Formula, Space group, System, experiment, Theory, Remark, Theoretical band-gap energy [eV]
tetragonal SrSnP, "P4/nmm, No. 129", -, "band gap 0 eV (a metal, no gap)", LDA, -, 0.0
4H-SnS2, -, "ε_[11-20] = -2.4%, uniaxial", "unstrained SnS2 (4-layer polytype, P63mc): band gap 2.22 eV (optical absorption)", rev-vdW-DF2, -, 1.0
monoclinic RuSe2, "C2/m, No. 12", strained +1.2% in shear between [001] and [010], "unstrained RuSe2 (pyrite, Pa-3): optical gap 1.0 eV (polycrystal)", HSE06+D3(BJ), doubtful: the gap is so narrow that the bands may be crossed or inverted, 0.1
triclinic RbCdSbBr3Cl3, "P1, No. 1", "ε_[100] = +0.8%, uniaxial", -, HSE06, -, 4.0
rhombohedral Li2CdSnBr6, "R3, No. 146", "ε_biax = +1.5% in the (10-10) plane, all other strains zero", -, M06-SX, -, 3.6
monoclinic NaLi2N9, "C2/m, No. 12", -, -, DD-PBE0, -, 7.1
cubic Mg2CdNd, "Fm-3m, No. 225", -, -, HSE06, -, 0.0
monoclinic CsAgCdO2, "C2/m, No. 12", cell parameters taken from CsNaCdO2, -, HSE06, -, 1.4
r-BN, R3m, at 4.5 GPa, "BN (3-layer polytype, R3m) at ambient pressure: optical gap 5.95 eV (8 K, micro-photoluminescence)", DD-r2SCANH, -, 6.1
orthorhombic Mn3FeAl6, "Amm2, No. 38", -, -, PBEsol, -, 0.0
orthorhombic LaYSe3, "Pnma, No. 62", -, -, DD-RSH-CAM, -, 3.0
CaF2-type NiSi2, -, -, -, GW (G0W0@PBE), -, 0.0
rhombohedral SnSiGe2, "R3m, No. 160", under 2 GPa pressure, -, PBEsol+SOC, -, 0.0
rhombohedral Ir2Cu2Pd, "R-3m, No. 166", -, -, HSE06, -, 0.0
tetragonal Cd3Zn2Te5, "I-4m2, No. 119", -, "Zn0.40Cd0.60Te (alloy, F-43m): band gap 1.84 eV (film, 4.5 K, exciton photoluminescence plus binding energy)", LDA, -, 0.5
Mn5Al, P4/mmm, -, -, r2SCAN+SOC, doubtful, 0.0
BeCd2Hg3Te6, P3m1, -, -, r²SCAN, -, 0.3
TiSiO4, I-4, -, -, HSE06, -, 5.9
B33 NiTi, Cmcm, -, "NiTi (austenite, Pm-3m): band gap 0 eV (metallic, no gap)", HSEsol, -, 0.0
Al5N2P3, R3m, -1.6% uniaxial strain along [11-20], -, SCAN, doubtful: the gap is so narrow that the bands may be crossed or inverted, 0.1
Y3Sc2InN6, C2/m, +3.6% uniaxial strain along [010], -, TPSSh, -, 1.3
monoclinic K2S2O5, "P21/m, No. 11", -2.25% equibiaxial strain in (001), -, HSE06, -, 4.9
BaPbC4N4S4, C2, -, -, DD-r2SCANH, -, 4.9
monoclinic CsKAg2ZrS4, "P2, No. 3", -, -, HSE06, -, 2.9
orthorhombic TiTaWAl, "Pmmm, No. 47", -, -, HISS, -, 0.0
orthorhombic BaZn2P2, "Fmmm, No. 69", -, -, OFR2, -, 0.0
TaNb4, R-3m, on the lattice of TaMo4, -, HSE06, -, 0.0
TiZrSSe3, P1, -, -, HISS, -, 1.1
Zr4Sn2CN, P-3m1, -, -, HSE06, -, 0.0
cubic TiS2, "Fd-3m, No. 227", -, "TiS2 (1T, P-3m1): band gap 0.17 eV", BEEF-vdW, -, 0.0
rhombohedral RbLi2Bi, "R3m, No. 160", cell parameters taken from RbLi2Sb, -, WC, -, 0.0
rhombohedral NiRhF6, "R-3, No. 148", "ε_biax = +2.4% in the (0001) plane, all other strains zero", -, sX-LDA, -, 2.8